First-principles data

compound  space group  case  method  V/N [Å3/atom]  experimental value
pyrite-type SiO$_2$  -  at 8 gigapascals  PBE  7.4  SiO2 (P3221) at ambient pressure: volume = 12.56 Å³/atom (diffraction)
GaBNAs  R3m  at 2 gigapascals  r2SCAN  13.1  -
Ti$_3$VO$_8$ (titanium vanadium oxide)  Immm  uniaxial [010] strain of +0.5%  PBE  10.6  -
Hf2ZrTiO8  P2  -  PET-OMat-S (machine-learned potential)  13.7  -
Ta$_5$NbC$_3$ (tantalum niobium carbide)  Cm  -  r2SCAN  13.9  -
intermetallic Fe$_2$CoNi  Pmmm  -  PBEsol  10.8  -
intermetallic Ni$_3$Ag$_3$GaBi  Pmm2  at 5 gigapascals  PBEsol  15.2  -
AlGaNAs  P3m1  uniaxial [0001] strain of +0.75%  PBE  16.6  -
PbSi4CGe4  R3m  -  rev-vdW-DF2  20.9  -
rammelsbergite (NiAs$_2$)  Pnnm  -  rev-vdW-DF2  16.8  volume = 16.29 Å³/atom (diffraction)
ScAlO$_3$ (scandium aluminum oxide)  I4/mcm  -  PBE  9.6  ScAlO3 (Pnma): volume = 9.30 Å³/atom (293 K, diffraction)
CuSn$_4$P$_3$ (copper tin phosphide)  P$\bar{6}$m2  at 1 gigapascals  PBEsol  20.7  -
In4GaAs2Sb3  Cm  +0.75% biaxial strain in the (100) plane  PET-OMAD-S (machine-learned potential)  31.0  -
HgCd$_2$S$_2$Se  P3m1  (0001) biaxial strain, ε = +0.8%  Stillinger-Weber (force field)  26.2  -
MnCrP$_2$S$_6$  C2  (001) biaxial strain, ε = +0.5%  vdW-DF  21.6  -
Hf$_4$SSe$_7$  P3m1  (0001) biaxial strain, ε = +2%  rev-vdW-DF2  25.5  -
intermetallic Fe$_4$CoNi$_3$  I4/mmm  -  SevenNet-0 (machine-learned potential)  11.3  -
AlSb$_2$BiTe$_5$  P3m1  -  rev-vdW-DF2  31.4  -
intermetallic Mo$_2$Rh$_3$  P$\bar{3}$m1  at 15 gigapascals  CHGNet 0.3.0 (machine-learned potential)  14.2  -
Bi$_2$O$_2$Se  I4/mmm  -  r2SCAN+D4  18.3  volume = 18.49 Å³/atom (diffraction)
LaYO3  C2/m  -3% biaxial strain in the (001) plane  SevenNet-0 (machine-learned potential)  14.7  -
TiNiSi$_4$ (titanium nickel silicide)  R$\bar{3}$m  -  PBEsol  14.4  -
HfMoN$_2$ (hafnium molybdenum nitride)  P$\bar{6}$m2  -  MACE-MPA-0 (machine-learned potential)  11.0  -
SiGe  Pmma  (010) biaxial strain, ε = +1%  GFN1-xTB (tight binding)  23.4  -
NiPtGeSi  Pm  at 7.5 gigapascals  PET-OMat-S (machine-learned potential)  13.8  -
MgZnF4  I41/amd  -  PBE  10.7  -
HfV$_2$TiSi$_8$ (hafnium vanadium titanium silicide)  Cm  (001) biaxial strain, ε = -0.5%  r2SCAN  14.0  -
Al$_6$P$_5$N  P31m  (0001) biaxial strain, ε = +2.4%  LAK  19.3  -
intermetallic Ba$_{10}$InAl$_{10}$Bi  Pmm2  -  r2SCAN  32.9  -
intermetallic Li$_2$AgIn  Fm$\bar{3}$m  -  rVV10  17.6  Li2AgIn (F-43m): volume = 17.74 Å³/atom (diffraction)
B3InN2As2  P3m1  -  GFN1-xTB (tight binding)  12.1  -
intermetallic WRuIrCo  Pmmm  -  MACE-MPA-0 (machine-learned potential)  13.6  -